Calculated properties

Formula; Space group; System; Functional; V/N [Å^3/atom]; experimental value
orthorhombic HfTiSi₂O₈; Immm, orthorhombic; -; RPBE; 10.1; -
beta-cobalt aluminide; -; +0.5% (110) biaxial strain; EAM (force field); 11.0; -
tetragonal CaPCl; I4mm, tetragonal; -; PBEsol; 27.6; -
trigonal In₄Ga₂As₃Sb₃; P3m1, trigonal; -; PBE; 31.6; -
ScAg2; I4/mmm; -; LDA; 17.2; -
trigonal SnSi₃Ge₄; P3m1, trigonal; -; r2SCAN; 23.1; -
Al2NP; P3m1; +2% biaxial strain in the (11-20) plane; PET-OMAD-S (machine-learned potential); 15.3; -
hexagonal WMoS₄; P6̄m2, hexagonal; -; MACE-MPA-0+D3(BJ) (machine-learned potential); 17.9; -
orthorhombic In₂Ga; Fmmm, orthorhombic; Fmm2 ordered phase; LDA; 22.3; -
trigonal ZrWMo₄N₆; P3m1, trigonal; uniaxial [11̄00] strain of +3%; CHGNet 0.3.0 (machine-learned potential); 10.7; -
orthorhombic TaPt₃; Pmmn, orthorhombic; -3% (001) biaxial strain; PBEsol; 14.9; unstrained TaPt3 (Pmmn): volume = 15.39 Å³/atom (diffraction)
tetragonal MgGa₂GeN₄; I4̄, tetragonal; -; PBEsol; 11.5; -